CoPd5Ti2 (No. 47)
functional: r2SCAN meta-GGA
formation enthalpy: -0.53 eV atom⁻¹

C2Nb3S2 (No. 164)
functional: r2SCAN meta-GGA
bulk modulus B0: 74 GPa

Fe2O3 (Imm2)
functional: harmonic phonons (r²SCAN, with PBEsol+U's Born charges)
min. optical phonon freq. at Γ (DFT-r2SCAN, neg. if imag.): 92 cm⁻¹
maximum Γ-point phonon frequency ω_max (r²SCAN, no non-analytic term correction): 852 cm⁻¹
min. cell-doubling phonon freq. (r2SCAN, imaginary as negative): 25 cm⁻¹
largest imaginary phonon frequency (r2SCAN, given as negative, 0 if none): 0 cm⁻¹
max. phonon freq. (r2SCAN): 927 cm⁻¹
mean vibrational frequency from the r²SCAN functional: 356 cm⁻¹
experiment: Fe2O3 (corundum-type alpha, R-3c): highest zone-centre phonon = 610 cm⁻¹ (powder, Raman spectroscopy)

Al3Ba4FN2O17SiSr4Y4 (No. 8)
functional: r2SCAN meta-GGA
density: 5.50 g/cm³
energy above the convex hull of competing phases: 60 meV per atom
cohesive energy (E_coh): 6.11 eV atom⁻¹

As20CsSc24Te8 (No. 156)
functional: r2SCAN meta-GGA
calculated band gap Eg: 0.00 eV

AuHgRe2Ti3 (No. 107)
functional: r2SCAN meta-GGA
bulk modulus B0: 179 GPa

CdSiTe3 (No. 12), no spin
functional: r²SCAN+rVV10
V/N: 33.3 A^3/atom

Co2MnSn (Fm-3m), (331) surface
functional: r2SCAN meta-GGA
γ_surf: 1.96 J/m2

Al2FO5Sb (011) surface (No. 62)
functional: r2SCAN meta-GGA
γ_surf: 1.60 J/m2

HfO4Th (114) surface (No. 88)
functional: r2SCAN meta-GGA
γ_surf: 1.29 J/m2

ordered Nb2Se0.5S0.5 (No. 99)
functional: r²SCAN, for its lowest face
surface energy: 0.09 J/m2
work function: 4.07 eV

ordered Y2Te0.5S2.5 (No. 5)
functional: HSE06 hybrid DFT
calculated band gap Eg: 2.73 eV

AgCl4Nd (No. 15)
functional: r²SCAN+rVV10
remark: 4f moments left out
total magnetic moment per atom: 0.00 μ_B/atom

NaCl-type yttrium monohydride (No. 225)
functional: r2SCAN meta-GGA
total magnetic moment per atom: 0.00 μ_B/atom

Na4In2Te3 (R-3m)
functional: r²SCAN+rVV10
total magnetic moment per atom: 0.00 μ_B/atom

CLaO7Re (010) surface (No. 29)
functional: r²SCAN+rVV10
γ_surf: 0.27 J/m2

B5GeSi (No. 5)
functional: r2SCAN meta-GGA
r2SCAN high-frequency relative permittivity: 9.04

UO2(SO4) (uranyl sulfate) (No. 12)
functional: HSE06 hybrid DFT
calculated band gap Eg: 4.74 eV

O19Sb6Sr4 (No. 197)
functional: r²SCAN+rVV10
bulk modulus B0: 91 GPa

Mn4Nb2Si5 (011) surface (No. 72)
functional: r2SCAN meta-GGA
remark: on (011), next to Nb
activation barrier Ea for NH3(ads) dissociation calculated with the r2SCAN functional: 1.03 eV
r2SCAN transition-state energy for NH3 dissociation: -0.34 eV

LaMn2NSi (No. 63)
functional: r2SCAN meta-GGA
calculated band gap Eg: 0.07 eV

Cr3O16Sb5 (No. 15)
functional: r²SCAN+U
V/N: 11.3 A^3/atom

HfSZr2 (No. 86)
functional: r2SCAN meta-GGA
density: 8.56 g/cm³
energy above the convex hull of competing phases: 122 meV per atom
cohesive energy (E_coh): 5.99 eV atom⁻¹
DOS(EF): 0.63 per eV per atom

B4Fe5O12 (No. 2)
functional: r²SCAN+U
energy above the convex hull of competing phases: 58 meV per atom